Computed values

| Formula | Symmetry | System | Theory | Remark | Result | lab value |
|---|---|---|---|---|---|---|
| manganese disulfide | Fd3̄m | - | rev-vdW-DF2 | - | density of states within about 0.4 eV of the Fermi energy 0.399 states/eV per atom; spin polarization near the Fermi level -12.05 %; maximum site-projected spin moment 2.763 μ_B; energy relative to the pyrite phase -19.08 meV per atom | MnS2 (pyrite, Pa-3): ordered moment 5 μB (for Mn) |
| TaSi₅C₆ | P3m1 | - | WC | - | density of states within about 0.4 eV of the Fermi energy 0.153 states/eV per atom | - |
| MnZn3 | P4/mmm | -0.8% biaxial strain in the (001) plane | DFT (LDA) | - | density of states within about 0.4 eV of the Fermi energy 0.482 states/eV per atom; maximum site-projected spin moment 2.527 μ_B | unstrained MnZn3 (α): ordered moment 2.5 μB (for Mn, neutron diffraction) |
| V₅Ta₅N₁₂ | P321 | - | WC | - | density of states within about 0.4 eV of the Fermi energy 0.318 states/eV per atom; spin polarization near the Fermi level 56.81 %; maximum site-projected spin moment 0.899 μ_B | - |
| TaWNbAsP2 | Cm | - | DFT-PBE | - | density of states within about 0.4 eV of the Fermi energy 0.315 states/eV per atom | - |
| Mo₃WSeTe₇ | Pm | -0.5% uniaxial strain along [100] | PBE+D3(BJ) | - | density of states within about 0.4 eV of the Fermi energy 0.337 states/eV per atom; elastic strain energy 0.194 meV per atom; uniaxial tensile stress (negative in compression) -0.602 GPa | - |
| IrLi₈O₆ | R3̄ | at 2.5 GPa | DFT-PBEsol | - | density of states within about 0.4 eV of the Fermi energy 0.336 states/eV per atom; spin polarization near the Fermi level -40.04 %; maximum site-projected spin moment 0.599 μ_B | - |
| diiron phosphide | Pnma | - | DFT-PBEsol | - | density of states within about 0.4 eV of the Fermi energy 0.972 states/eV per atom; spin polarization near the Fermi level -3.59 %; maximum site-projected spin moment 1.388 μ_B | Fe2P (P-62m): ordered moment 2.2 μB (for Fe, the largest, at the site with five P neighbours, by neutron diffraction) |
| Na5LiSe6 | P-62m | at 4.5 GPa | DFT (LDA) | - | density of states within about 0.4 eV of the Fermi energy 0.355 states/eV per atom | - |
| FeCuBaAs₂ | F222 | on the lattice of BaAgFeAs2 | DFT-PBE | - | density of states within about 0.4 eV of the Fermi energy 0.462 states/eV per atom; maximum site-projected spin moment 2.787 μ_B | - |
| PTaC₂ | P3m1 | - | PBE+D3(BJ) | - | density of states within about 0.4 eV of the Fermi energy 0.207 states/eV per atom | - |
| Ge₂Si₅C₅ | Cm | - | DFT-r2SCAN | doubtful | density of states within about 0.4 eV of the Fermi energy 0.101 states/eV per atom | - |
| ZrSi5C5Sn | P3m1 | - | TPSS | - | density of states within about 0.4 eV of the Fermi energy 0.207 states/eV per atom | - |
| Fe7Co5Ni2 | P2/m | - | WC | - | density of states within about 0.4 eV of the Fermi energy 0.957 states/eV per atom; spin polarization near the Fermi level -65.95 %; maximum site-projected spin moment 2.719 μ_B | - |
| Ti₃Hf₄N₇ | C2/m | +1% uniaxial strain along [010] | DFT-PBEsol | - | density of states within about 0.4 eV of the Fermi energy 0.373 states/eV per atom; elastic strain energy 1.385 meV per atom; uniaxial tensile stress (negative in compression) 3.982 GPa | - |
| Ti2C | Fd-3m | - | DFT-PBE | - | density of states within about 0.4 eV of the Fermi energy 0.545 states/eV per atom | - |
| Co9Cu5 | P3m1 | - | DFT-PBE | - | density of states within about 0.4 eV of the Fermi energy 0.886 states/eV per atom; spin polarization near the Fermi level -58.77 %; maximum site-projected spin moment 1.688 μ_B | - |
| WNb₃O₈ | P2/m | -1% biaxial strain in the (001) plane | DFT-PBE | - | density of states within about 0.4 eV of the Fermi energy 0.438 states/eV per atom; elastic strain energy 2.062 meV per atom; mean in-plane normal stress in the tension-positive convention -2.810 GPa | - |
| MoTaTi₂Se₈ | Pmm2 | -2.4% biaxial strain in the (010) plane | DFT (LDA) | - | density of states within about 0.4 eV of the Fermi energy 0.545 states/eV per atom; elastic strain energy 15.27 meV per atom; mean in-plane normal stress in the tension-positive convention -5.160 GPa | - |
| NbV3O8 | Cmmm | +3.38% shear strain between [001] and [010] | DFT-PBEsol | - | density of states within about 0.4 eV of the Fermi energy 0.446 states/eV per atom; spin polarization near the Fermi level 80.99 %; maximum site-projected spin moment 1.018 μ_B; elastic strain energy 4.631 meV per atom; shear stress τ 4.293 GPa | - |
| GaSbBN3 | P3m1 | on the lattice of GaAlBN3 | rev-vdW-DF2 | - | density of states within about 0.4 eV of the Fermi energy 0.110 states/eV per atom | - |
| WZrGe₄ | P2 | +1.5% biaxial strain in the (001) plane | r2SCAN+SOC | - | density of states within about 0.4 eV of the Fermi energy 0.345 states/eV per atom | - |
| Mo₄SeTe₇ | Pm | -0.5% uniaxial strain along [100] | PBE+D3(BJ) | - | density of states within about 0.4 eV of the Fermi energy 0.363 states/eV per atom; elastic strain energy 0.280 meV per atom; uniaxial tensile stress (negative in compression) -0.627 GPa | - |
| Se2MoO9 | Cmmm | - | DFT-PBE | doubtful | density of states within about 0.4 eV of the Fermi energy 0.316 states/eV per atom | - |
| stage-1 rubidium graphite | - | +2.4% uniaxial strain along [010], other dimensions held | revPBE+D3(BJ) | doubtful | density of states within about 0.4 eV of the Fermi energy 0.187 states/eV per atom | - |
| Co₈Ge₅Si₃ | R3 | +2.25% shear strain between [0001] and [1-100] | DFT-PBE | - | density of states within about 0.4 eV of the Fermi energy 0.469 states/eV per atom; elastic strain energy 1.589 meV per atom; shear stress τ 1.895 GPa | - |
| Al₈CuRuMo₂ | Pmm2 | +2% biaxial strain in the (001) plane, other dimensions held | DFT-PBEsol | - | density of states within about 0.4 eV of the Fermi energy 0.485 states/eV per atom; elastic strain energy 13.35 meV per atom; mean in-plane normal stress in the tension-positive convention 5.898 GPa | - |
| In₁₂CuAg₂Au | Pmm2 | +1.6% biaxial strain in the (100) plane, other dimensions held | DFT-r2SCAN | - | density of states within about 0.4 eV of the Fermi energy 0.342 states/eV per atom; mean in-plane normal stress in the tension-positive convention 1.637 GPa | - |
| manganese | I4/mmm | - | DFT-r2SCAN | - | density of states within about 0.4 eV of the Fermi energy 1.041 states/eV per atom; maximum site-projected spin moment 2.699 μ_B | Mn (α): ordered moment 1.9 μB (for Mn, site I) |
| Al₅Mo | P6₃22 | - | DFT-r2SCAN | - | density of states within about 0.4 eV of the Fermi energy 0.173 states/eV per atom | - |
| Mo₃NbS₈ | Pmm2 | +2.4% biaxial strain in the (010) plane, other dimensions held | r2SCAN+D3(BJ) | - | density of states within about 0.4 eV of the Fermi energy 0.214 states/eV per atom; elastic strain energy 16.75 meV per atom; mean in-plane normal stress in the tension-positive convention 6.169 GPa | - |
| TaSi₅Ge₆ | P4̄m2 | at 2 GPa | vdW-DF | - | density of states within about 0.4 eV of the Fermi energy 0.307 states/eV per atom | - |